First-principles data

- NaLuW2O8 (sodium lutetium tungstate) (I-4, tetragonal): GGA-PBEsol heat of formation -2.5 eV/atom
- FeOF (iron oxyfluoride) (Pmn21, orthorhombic): HSE computed smallest direct band-gap energy E_g,dir 4.00 eV, calculated density 4.55 g/cm³; vs measured: FeOF (rutile, P42/mnm): density = 4.55 g/cm³ (single crystal, X-ray density, X-ray cell)
- Li4Eu3Sb4 (Immm, orthorhombic): r2SCAN+rVV10 B_0 41 GPa
- Ba3Nb4O12 (P4/mmm, tetragonal): r²SCAN calculated density 6.09 g/cm³, energy above the convex hull of competing phases 8 meV atom⁻¹, cohesive energy per atom 6.58 eV/atom, D(E_F) 0.21 per eV per atom
- CrAsS (P21/c, monoclinic): r²SCAN heat of formation -0.6 eV/atom
- Tb2CH2 (P-3m1): GGA-PBE B_0 94 GPa
- Rh8Zn5Te5 (I4/m, tetragonal): r²SCAN calculated density 9.83 g/cm³, energy above the convex hull of competing phases 256 meV atom⁻¹, cohesive energy per atom 3.64 eV/atom, D(E_F) 0.45 per eV per atom
- TaTc3 (Pm-3m, cubic), no spin: r²SCAN calculated density 12.97 g/cm³, cohesive energy per atom 6.65 eV/atom, D(E_F) 1.075 per eV per atom
- PtGeI4Br2 (P1): rev-vdW-DF2 average volume per atom 33 Å³/atom
- Li5Mn4O10 (P1): r²SCAN computed smallest direct band-gap energy E_g,dir 1.46 eV
- InCrO3 (R3c, rhombohedral): r2SCAN+U average volume per atom 11 Å³/atom
- Li10Cu2BN5 (R-3m, rhombohedral): r²SCAN heat of formation -0.5 eV/atom
- B2O2S (R3, rhombohedral): GGA-PBE calculated density 1.11 g/cm³, energy above the convex hull of competing phases 2 meV atom⁻¹, cohesive energy per atom 6.08 eV/atom
- BiCdO2Cl (P21/m, monoclinic): r2SCAN+rVV10 average volume per atom 19 Å³/atom; vs measured: volume = 18.65 Å³/atom (293 K, diffraction)
- SrSm2O4 (Pnma): HSE (remark: 4f moments left out) magnetization M 0.0 Bohr magnetons per atom
- CsCdI3 (P63/mmc): GGA-PBE average volume per atom 46 Å³/atom
- WO3 (tungsten trioxide) (P4/nmm, tetragonal): r2SCAN+rVV10 heat of formation -2.3 eV/atom; vs measured: WO3 (P21/c): formation enthalpy = -842.9 kJ/mol
- cubic perovskite cesium strontium chloride, no spin: r²SCAN B_0 23 GPa
- LiCu2Ge (Fm-3m): r²SCAN B_0 103 GPa
- GdTa2B6 (P63/mmc, hexagonal): r²SCAN B_0 237 GPa
- TiNi2Si2 (I4/mmm, tetragonal): r2SCAN+rVV10 average volume per atom 13 Å³/atom
- Cs3PtF (Cmcm): r²SCAN computed band gap E_g 1.6 eV
- Ni2ZrSi (P63/mmc, hexagonal): r2SCAN+rVV10 (remark: the magnetic order is undecided) largest atomic magnetic moment 0.10 μB, μ_0M 0.05 T, absolute value of the spin polarization at E_F 37 %, energy gain of the FM state over the most stable alternative spin configuration 1 meV per magnetic atom
- TaTe2Br6 (P-1, triclinic): r2SCAN+rVV10 average volume per atom 34 Å³/atom; vs measured: volume = 32.77 Å³/atom (diffraction)